First-principles data

## Al5PtMoTi (Pmm2, no. 25)
HSE06 hybrid DFT results
formation energy: -0.55 eV atom⁻¹

## AlAg6Zn (P-6m2, no. 187)
r2SCAN meta-GGA results
calculated bandgap energy: 0.00 eV

## NbTaV2C4 (P2/m, no. 10)
HSE06 hybrid DFT results
density of states within about 0.2 eV of the Fermi energy: 0.301 states/eV per atom

## Al5N2P3 (R3m, no. 160)
HSE03 results
C13: 60.74 GPa
C33: 269.1 GPa
C44: 50.94 GPa
VRH Poisson's ratio: 0.277
estimated Vickers hardness (empirical correlation): 8.896 GPa
longitudinal sound velocity vl (polycrystalline): 8.505 km s⁻¹

## AuPt5 (P4/mmm, no. 123), +2.4% (001) biaxial strain
r2SCAN meta-GGA results
lowest optical phonon frequency at Γ (imaginary shown as negative): 48.67 cm⁻¹

## HfVS4 (P2/m)
r2SCAN+D3(BJ) results
bulk modulus K: 40 GPa

## L12 Rh3Zr (Pm-3m, no. 221)
PET-MAD-S 1.6 (machine-learned potential) results
remark: without LO-TO splitting
ω_max(Γ): 210 cm⁻¹

## Pd, ε_[110] = +1.2%, uniaxial
r2SCAN meta-GGA results
intrinsic resistivity at 300 K: 9.7 uOhm cm
observed: unstrained Pd (fcc, Fm-3m): resistivity = 10.5 μΩ cm (273 K, conductivity)

## GaScF6 (Fm-3m, no. 225)
DFT (PBEsol) results
VRH Poisson's ratio: 0.300
longitudinal sound velocity vl (polycrystalline): 7.337 km s⁻¹
transverse elastic wave velocity in the polycrystal: 3.918 km s⁻¹
Debye temperature from elastic constants: 530.9 K

## Ag2LiMg4 (R-3m, no. 166)
HSE06 hybrid DFT results
density of states within about 0.2 eV of the Fermi energy: 0.329 states/eV per atom

## Al2InNAs2 (P3m1, no. 156), +3% (0001) biaxial strain, out-of-plane dimension fixed
r2SCAN meta-GGA results
energy difference ΔE with respect to the unstrained lattice: 21.75 meV per atom
half-trace of the in-plane stress tensor (compression negative): 5.466 GPa

## PbSnK4Se2Te2 (Pm, no. 6)
r2SCAN meta-GGA results
static dielectric constant κ: 10.1

## ordered Sn0.4Si0.6 (R-3m, no. 166)
GFN1-xTB (tight binding) results
atomic volume: 26.2 Å³/atom

## Al2SrO4 (Pnma, no. 62)
MACE-MPA-0 (machine-learned potential) results
lowest optical phonon frequency at Γ (imaginary shown as negative): 84.35 cm⁻¹

## rutile GeO2 (P42/mnm)
DFT (PBEsol) results
bulk modulus K: 230 GPa
observed: bulk modulus = 265 GPa (rutile type, K' fixed at 4, high-pressure X-ray diffraction)

## h-MgO (P63/mmc), -0.75% biaxial strain in the (11-20) plane
r2SCAN meta-GGA results
unit cell dimension a: 3.467 angstrom
unit-cell parameter c: 4.143 angstrom
crystallographic density Dx: 3.080 g/cc
mean distance to the closest neighbouring atom: 2.009 angstrom
min. O–1NN distance: 2.009 angstrom
largest O–ligand distance in the first coordination shell: 2.072 angstrom
observed: unstrained MgO (periclase, Fm-3m): density = 3.6 g/cm³ (298 K)

## SnZnAg2Te4 (I-4, no. 82)
DFT (PBEsol) results
bulk modulus K: 47 GPa

## Zr2SnPtSe8 (P3m1), +3% biaxial strain in the (0001) plane, other dimensions held
rVV10 results
remark: without LO-TO splitting
ω_max(Γ): 224 cm⁻¹

## Pd3ZrSi2 (P6/mmm, no. 191)
DFT (PBEsol) results
density of states within about 0.2 eV of the Fermi energy: 1.009 states/eV per atom
Hill-averaged shear modulus GH: 50.68 GPa
modulus of elasticity (Hill average): 138.8 GPa
C11: 215.9 GPa
C12: 133.8 GPa
C13: 157.6 GPa

## AlInSc2N4 (P4mm, no. 99), +2.25% (001) biaxial strain
HSE06 hybrid DFT results
calculated bandgap energy: 1.38 eV

## CrRbKH5 (Pmmm, no. 47)
HISS results
remark: not the ground state
VRH Poisson's ratio: 0.219
longitudinal sound velocity vl (polycrystalline): 4.288 km s⁻¹
transverse elastic wave velocity in the polycrystal: 2.573 km s⁻¹
Debye temperature from elastic constants: 330.0 K

## Zr3S4Te2 (P-3m1, no. 164), +1% (0001) biaxial strain
r2SCAN+rVV10 results
remark: without LO-TO splitting
ω_max(Γ): 315 cm⁻¹

## Ga2Cu3ScO6 (P-3m1, no. 164)
AK13 results
calculated bandgap energy: 1.58 eV

## ZrPbO3 (P2_1/m, no. 11)
PET-OMat-S (machine-learned potential) results
atomic volume: 14.4 Å³/atom
observed: ZrPbO3 (Pbam): volume = 14.27 Å³/atom (100 K, diffraction)